When BaEr2NiO5 (#71) is calculated with DFT-PBE, the volume is 13.6 Å³/atom. Experiment gives it a volume of 13.45 Å³/atom (diffraction).

When TlSrBr3 (#62) is calculated with HSE06 with spin-orbit coupling, the excess of the least direct gap over the band gap with spin-orbit coupling in HSE06 is 0.02 eV.

We ran DFT-r2SCAN on Gd3GaC3 (#51) and found that its formation energy is -0.47 eV/atom.

When Mg7Ag13 (#10) is calculated with DFT-r2SCAN, the volume is 17.9 Å³/atom.

We ran DFT-r2SCAN on Rb2NaWCl6 (P-6m2) and found that its cohesive energy is 3.54 eV/atom.

We ran DFT-HSE06 on LaMnON (Pmmn) and found that its calculated least direct gap is 2.10 eV.

We ran r2SCAN+U+rVV10 on Na3MnThCl9 (#150) and found that its magnetic moment is 0.00 μB/atom.

We ran DFT-PBE on Nd3Mg (Pm-3m) and found that its bulk modulus is 35 GPa.

We ran DFT-r2SCAN on Cs4AuTlSn3 (Cc) and found that its magnetic moment is 0.00 μB/atom.

We ran rev-vdW-DF2 on TlTaBr6 (#216) and found that its volume is 34.6 Å³/atom.

We ran DFT-r2SCAN on GdNi4Sn (#216) and found that its formation energy is -0.30 eV/atom.

We ran DFT-r2SCAN on K2FeS2F (#164) and found that its formation energy is -1.52 eV/atom.